First-principles data

Formula & Space group & Case & Method & Remark & Result & observed \\
\hline
LiCuO₂ & C2/m & external pressure of 2.5 GPa & PET-OMAD-S+D3(BJ) (machine-learned potential) & without LO-TO splitting & ω_max(Γ) 655 cm⁻¹ & - \\
MnSb2F12 & - & sheet & HSE03 & - & CBM depth below vacuum 5.47 eV & - \\
Fe₅Ni₃ & Cmmm & -1.2% (100) biaxial strain & LDA & - & density of electronic states g(E) within roughly 0.2 eV on either side of the Fermi level 1.405 states/eV per atom; near-EF spin polarization 13.38 %; largest on-site spin moment 1.722 μB; strain energy 5.226 meV atom⁻¹; avg. in-plane stress (+ = tension) -6.664 GPa & - \\
TiTaO₄ & Cmmm & - & r²SCAN & - & density of electronic states g(E) within roughly 0.2 eV on either side of the Fermi level 0.460 states/eV per atom; near-EF spin polarization 74.66 %; largest on-site spin moment 0.568 μB & - \\
ordered NiGe₀.₂₅Si₀.₇₅ & R3 & -1% (0001) biaxial strain & GGA-PBE & - & density of electronic states g(E) within roughly 0.2 eV on either side of the Fermi level 0.342 states/eV per atom & - \\
α-moly disilicide & I4/mmm & external pressure of 6 GPa & PET-OMAD-S (machine-learned potential) & without LO-TO splitting & ω_max(Γ) 428 cm⁻¹ & MoSi2 (I4/mmm) at ambient pressure: highest zone-centre phonon = 440 cm⁻¹ (Raman scattering) \\
Hf₅NbC₃N₃ & P3m1 & +1% (0001) biaxial strain & PW91+SOC & - & density of electronic states g(E) within roughly 0.4 eV on either side of the Fermi level 0.264 states/eV per atom & - \\
BiCuCoSn & P3m1 & on the lattice of AuCuCoSn & vdW-DF-C09 & - & density of electronic states g(E) within roughly 0.2 eV on either side of the Fermi level 0.538 states/eV per atom; average Fermi velocity 5.529 10⁵ m/s & - \\
Mg₃GeO₄ & Cm & - & vdW-DF2 & doubtful: it includes the strain energy of another functional's geometry & ΔEf -2.45 eV per atom & - \\
spinel GeFe₂O₄ & - & +1.5% (111) biaxial strain & PET-OMat-S (machine-learned potential) & - & strain energy 3.683 meV atom⁻¹; avg. in-plane stress (+ = tension) 3.413 GPa & - \\
ReMo₃S₈ & Imm2 & - & PBE+D3(BJ) & - & density 5.886 g cm⁻³; mean nearest-neighbor separation 2.392 angstrom; lattice parameter a 3.134 angstrom; lattice parameter b 24.11 angstrom; lattice parameter c 5.455 angstrom; Re-site bond length averaged over the 6 nearest neighbours 2.393 angstrom & - \\
L12 NbCo₃ & Pm3̄m & - & AM05 & without LO-TO splitting & ω_max(Γ) 276 cm⁻¹ & - \\
CoCu & C2/m & shear strain of +3.38% between the [001] and [010] directions & EAM (force field) & - & strain energy 2.296 meV atom⁻¹; shear component of the stress tensor 1.887 GPa & - \\
ordered Sc₀.₅In₀.₅N & C2/m & +1.5% (001) biaxial strain & MACE-MPA-0 (machine-learned potential) & - & atomic volume 12.4 Å³ per atom & - \\
InGaPAs & R3m & -1% (0001) biaxial strain & GGA-PBE & - & atomic volume 24.7 Å³ per atom & - \\
SnZr₂CGe₂ & I4̄m2 & -3% (001) biaxial strain & r²SCAN & - & lattice parameter a 3.906 angstrom; lattice parameter c 18.33 angstrom; density 5.445 g cm⁻³; mean nearest-neighbor separation 2.392 angstrom; min. Ge–1NN distance 2.601 angstrom; maximum distance from Ge to its first-shell neighbors 2.718 angstrom & - \\
Li₉Gd₄Nd₇Pd₄ & Cmmm & - & PBE+U & - & atomic volume 25.9 Å³ per atom & - \\
Mg₂Bi₂O₇ & C2/m & - & LAK & - & calculated min. direct gap 0.957 eV & - \\
manganese monosulfide & P6₃/mmc & - & GGA-PBEsol & - & largest on-site spin moment 3.092 μB & MnS (α, Fm-3m): ordered moment = 5 μB (for Mn, low temperature, neutron diffraction) \\
GaAlB2P4 & Pmm2 & - & GGA-PBEsol & - & ΔEf 0.29 eV per atom & - \\
WMoSSe₃ & P3m1 & - & LDA & - & atomic volume 18.8 Å³ per atom & - \\
W3Ta3PtAg & Pmmm & - & PET-MAD-S 1.6 (machine-learned potential) & - & bulk modulus 230 GPa & - \\
HfZrN & Cmmm & -2.4% (100) biaxial strain & GGA-PBE & - & lattice parameter a 7.654 angstrom; lattice parameter b 7.500 angstrom; lattice parameter c 3.201 angstrom; density 10.26 g cm⁻³; mean nearest-neighbor separation 2.225 angstrom; min. Zr–1NN distance 2.214 angstrom & - \\
Sn3Ge3N8 & Pm & -2.25% biaxial strain in the (001) plane & HSE06@PBE & - & calculated min. direct gap 1.911 eV & - \\